Simulation summary

B2 ScAl; DFT-r2SCAN; Hill-averaged Poisson ratio 0.257
GeBi<sub>2</sub>Te<sub>4</sub> (space group R-3m), P = 1.5 GPa; DFT-HSE06; calculated band gap 0.8 eV; vs experiment: GeBi2Te4 (R-3m) at ambient pressure: band gap = 0.2 eV
K2MgTe2 (space group Ibam), on the lattice of K2CdTe2; DFT-r2SCAN; lowest zone-center optical phonon frequency (negative if imaginary) 45.03 1/cm; mean clamped-ion dielectric constant 3.906; n<sub>∞</sub> (orientational average) 1.976
ordered GeS<sub>0.5</sub>SeTe<sub>0.5</sub> (space group P3m1); LAK (remark: doubtful: it includes the strain energy of another functional's geometry); ΔE<sub>f</sub> 0.0 eV atom⁻¹
3R-TaSe2 (space group R3m), at 2 GPa; HSE06+D3(BJ); volume 20 A^3/atom; vs experiment: TaSe2 (P63/mmc) at ambient pressure: volume = 21.58 Å³/atom (diffraction)
RuAl<sub>2</sub> (space group Fddd), -1.5% [010] uniaxial strain; DFT-r2SCAN; E<sub>strain</sub> 3.217 meV atom⁻¹; longitudinal stress in uniaxial tension (+) or compression (−) -5.095 GPa
CuC<sub>2</sub>N<sub>3</sub> (space group Cmcm); vdW-DF3-opt1 (remark: doubtful: it relaxed to a cell whose proportions differ from the given one's by over 8%); volume 13 A^3/atom
Tb<sub>2</sub>B (space group R-3m); SevenNet-l3i5 (machine-learned potential) (remark: doubtful: it relaxed to a cell whose proportions differ from the given one's by over 8%); bulk modulus B<sub>0</sub> 33 GPa
YPb2 (space group Cmcm), -1.5% biaxial strain in the (100) plane; DFT-r2SCAN; density of states N(E) averaged over approximately E<sub>F</sub> ± 0.2 eV 0.476 states/eV per atom
Ge<sub>2</sub>Si (space group P-3m1); DFT (LDA); volume 21 A^3/atom
Sn<sub>4</sub>Si<sub>3</sub>C (space group P3m1); DFT-HSE06; lowest zone-center optical phonon frequency (negative if imaginary) 48.08 1/cm
Mg2Hg2ZnS5 (space group R3m), -2.25% biaxial strain in the (11-20) plane; DFT-HSE06; lowest zone-center optical phonon frequency (negative if imaginary) 22.17 1/cm
TiMoCN (space group P-6); DFT-PBEsol; volume 11 A^3/atom
Cu<sub>2</sub>ZnSiSe<sub>2</sub>Te<sub>2</sub> (space group Fmm2), -2% [001] uniaxial strain; DFT-HSE06; calculated min. direct gap 1.096 eV; E<sub>strain</sub> 1.290 meV atom⁻¹; longitudinal stress in uniaxial tension (+) or compression (−) -0.942 GPa
W<sub>2</sub>Ta<sub>2</sub>C<sub>3</sub> (space group C2/m); DFT-HSE06 (remark: without LO-TO splitting); ω<sub>max</sub>(Γ) 747 1/cm
ordered InSe<sub>0.75</sub>S<sub>0.25</sub> (space group Cm); r2SCAN+D3(BJ) (remark: without LO-TO splitting); ω<sub>max</sub>(Γ) 281 1/cm